Calculated properties

Compound & Symmetry & Case & Functional & Remark & ΔHf [eV atom⁻¹] & lab value \\
\hline
Ir2Se3 & Pbcn & - & LDA & doubtful: it includes the strain energy of another functional's geometry & -0.28 & - \\
TiNbGe4 & F222 & - & PBEsol & - & -0.47 & - \\
MgZnScAl3O8 & R3m & - & SevenNet-l3i5 (machine-learned potential) & - & -2.84 & - \\
hafnon (HfSiO4) & - & - & PBE & doubtful: it includes the strain energy of another functional's geometry & -3.18 & formation enthalpy -2050 kJ/mol (powder, 298 K, drop solution calorimetry) \\
In3AsSb2 & P-3m1 & - & MACE-MPA-0 (machine-learned potential) & - & -0.01 & - \\
HfZrO4 & Pmmn & - & r²SCAN & doubtful: it includes the strain energy of another functional's geometry & -3.81 & - \\
Mo4S3Te5 & Pm & sheet, 1 layer & LDA & doubtful: it includes the strain energy of another functional's geometry & -0.37 & - \\
PtNiSi & F-43m & - & SevenNet-l3i5 (machine-learned potential) & - & -0.63 & - \\
SrCa2F6 & Immm & - & PBE+D3(BJ) & doubtful: it includes the strain energy of another functional's geometry & -3.99 & - \\
β-GaSe & - & sheet, 1 layer & r2SCAN+D3(BJ) & - & -0.64 & - \\
Zn2Cd2S3Se & Amm2 & - & RPBE & doubtful: it includes the strain energy of another functional's geometry & -0.66 & - \\
TiGeSi2O8 & C2 & - & r²SCAN & - & -2.72 & - \\
hexagonal CdTe & - & - & PBEsol & doubtful: it includes the strain energy of another functional's geometry & -0.37 & CdTe (F-43m): formation enthalpy -102 kJ/mol (298 K) \\
Cs2PbSnI5Cl & Pmmm & - & PBEsol & doubtful: it includes the strain energy of another functional's geometry & -1.15 & - \\
HfZr3N4 & Pm-3m & - & r²SCAN & - & -1.98 & - \\
SnW3S4Se4 & P-6m2 & - & rVV10 & - & -0.48 & - \\
TaSiC2 & R3m & - & MACE-MPA-0 (machine-learned potential) & - & 0.05 & - \\
HfZr2TiTe8 & P2/m & - & optB88-vdW & - & -0.87 & - \\
PbSnO2 & Pmm2 & - & MACE-MPA-0 (machine-learned potential) & doubtful: it includes the strain energy of another functional's geometry & -1.34 & - \\
Zr4CN3 & C2/m & - & PBEsol & - & -1.61 & - \\
K2Li8TaNbO10 & P1 & - & LDA & - & -2.57 & - \\
InI & Cmcm & - & PBEsol & - & -0.59 & formation enthalpy -116.3 kJ/mol (298 K) \\
corundum-type Ti2O3 & R-3c & - & RPBE & doubtful: it includes the strain energy of another functional's geometry & -2.80 & formation enthalpy -1521.9 kJ/mol, or -3.1547 eV/atom \\
In2Al4Ga2As5N3 & Pm & - & PET-MAD-S 1.6 (machine-learned potential) & - & -0.41 & - \\
ScTaB2 & Pmn21 & - & PBEsol & - & -0.68 & - \\
KNbS2 & P63/mmc & - & MACE-MPA-0 (machine-learned potential) & - & -1.20 & - \\
Ge4SeS3 & - & sheet & PBE & - & -0.23 & - \\
Zn6Se3TeS2 & P2 & - & MACE-MPA-0 (machine-learned potential) & - & -0.50 & - \\
HfNiGeSi & P21/m & - & PBEsol & - & -0.46 & - \\
WRuN & P4/nmm & - & PET-OMAD-S (machine-learned potential) & - & -0.19 & - \\
TiGeSi2N4O2 & P1 & - & BLYP & doubtful: it includes the strain energy of another functional's geometry & -1.40 & - \\
Cu2Ga2S3Se & C2 & - & PET-OMat-S (machine-learned potential) & - & -0.55 & - \\